r2SCAN meta-GGA run on Tl2AuI3Br2 [P-1] finished: atomic volume = 37.7 Å³ per atom
r2SCAN meta-GGA run on tetragonal Sc₂HfZrRh₁₂ [I4/mmm] finished: atomic volume = 15.0 Å³ per atom
DFT (PBEsol) run on cubic FeAl [Pm-3m], +0.8% biaxial strain in the (111) plane finished: atomic volume = 11.7 Å³ per atom; vs measured: unstrained FeAl (Pm-3m): volume 12.32 Å³/atom (diffraction)
DFT (PBEsol) run on hexagonal CeNi₃B₂ [P6/mmm] finished: atomic volume = 11.1 Å³ per atom
DFT (PBEsol) run on MoP2 [Cmc21], at 3 GPa finished: atomic volume = 14.1 Å³ per atom
r²SCAN+SOC run on orthorhombic PdO₂F [C222₁], +3% biaxial strain in the (010) plane finished: atomic volume = 12.1 Å³ per atom
DFT (PBEsol) run on monoclinic Rh₁₀SnGe₅ [Pm], +3% biaxial strain in the (001) plane finished: atomic volume = 14.5 Å³ per atom
r2SCAN meta-GGA run on BaSrZrTiO6 [F-43m], +1.5% uniaxial strain along [001] finished: atomic volume = 13.5 Å³ per atom
r²SCAN+D3(BJ) run on triclinic C₁₆H₈N₂ [P-1], at 3 GPa finished: atomic volume = 8.8 Å³ per atom; vs measured: C16H8N2 (P-1) at ambient pressure: volume 10.40 Å³/atom (293 K, diffraction)
SevenNet-0 (machine-learned potential) run on orthorhombic Nb₆Mo₅Ni [Immm] finished: atomic volume = 16.7 Å³ per atom
rev-vdW-DF2 run on rhombohedral GaS [R-3m], -1.2% uniaxial strain along [11-20] finished: atomic volume = 21.7 Å³ per atom; vs measured: unstrained GaS (P63/mmc): volume 21.57 Å³/atom (diffraction)
DFT (PBEsol) run on rock-salt LaN [Fm-3m] finished: atomic volume = 18.1 Å³ per atom; vs measured: volume 18.50 Å³/atom (diffraction)